Simulation summary

We ran DFT-PBEsol on RbTlSc2Te4 (P-6m2, hexagonal) and found that its m_e* is 0.61 mₑ.
When orthorhombic Ta3N5 (-1.5% uniaxial strain parallel to [100]) is calculated with DFT-r2SCAN, the energy relative to the unstrained structure is 2.624 meV/atom and the σ (uniaxial, tension positive) is -4.192 GPa.
We ran SevenNet-l3i5 (machine-learned potential) on MoNi5 (P-62m, hexagonal) and found that its softest optical mode frequency at q = 0 (negative if unstable) is 125.9 cm^-1.
When Ga3AlP2SbAs (P1, triclinic) is calculated with DFT-r2SCAN, the hole effective mass (harmonic mean over directions) is 0.192 mₑ.
We ran DFT-r2SCAN on Ru3Co2 (I4/mmm, tetragonal) (-2.4% uniaxial strain parallel to [001]) (remark: doubtful: it relaxed to a cell whose proportions differ from the given one's by over 8%) and found that its magnetization M is 1.1 μB/atom.
When Ga8TeSe4S3 (P3m1) is calculated with HSE06+D3, the calculated bandgap is 1.1 eV.
When TiWB2 (Amm2, orthorhombic) is calculated with DFT-r2SCAN, the unit-cell parameter a is 3.074 angstrom, the b lattice parameter is 3.174 angstrom, the c lattice constant is 8.416 angstrom, the density ρ is 10.24 g/cc and the mean distance to the closest neighbouring atom is 2.084 angstrom.
We ran DFT-PBEsol on PbSnO3 (R-3c) (at 6 GPa) and found that its ΔH relative to Fd-3m is -148.8 meV/atom.
When U2PtC2 (I4/mmm, tetragonal) is calculated with DFT-PBEsol, the density ρ is 15.40 g/cc, the mean distance to the closest neighbouring atom is 2.159 angstrom, the unit-cell parameter a is 3.481 angstrom, the c lattice constant is 12.37 angstrom and the average nearest-neighbor distance at the 2-coordinate Pt site is 2.086 angstrom.
When CuAg7 (Fm-3m, cubic) is calculated with vdW-DF3-opt1, the N(E) within ~0.2 eV of E_F is 0.279 states/eV per atom.
We ran DFT-PBEsol on CoNi2In (I-4m2, tetragonal) and found that its magnetization M is 0.4 μB/atom.
We ran DFT-PBEsol on Mo4AuGeC2 (P-6m2, hexagonal) (-0.8% uniaxial strain parallel to [11-20]) and found that its N(E) within ~0.2 eV of E_F is 0.576 states/eV per atom, its energy relative to the unstrained structure is 0.667 meV/atom and its σ (uniaxial, tension positive) is -1.998 GPa.
When In4AlP3SbAs (Cm, monoclinic) (P1-type order, 67% pairs of dissimilar atoms) is calculated with DFT-HSE06, the atomic volume is 27 Å3/atom.
When MgZn4S4Se (Imm2, orthorhombic) is calculated with DFT-r2SCAN, the hole effective mass (harmonic mean over directions) is 0.510 mₑ.
We ran DFT-r2SCAN on L10 AuCu (P4/mmm, tetragonal) (ε_biax = -3% in the (100) plane) and found that its atomic volume is 14 Å3/atom. Experiment gives unstrained AuCu (P4/mmm) a volume of 14.39 Å³/atom (diffraction).
When MgHg2S3 (Cc, monoclinic) is calculated with revTPSS (remark: doubtful: it includes the strain energy of another functional's geometry), the enthalpy of formation is -0.5 eV per atom.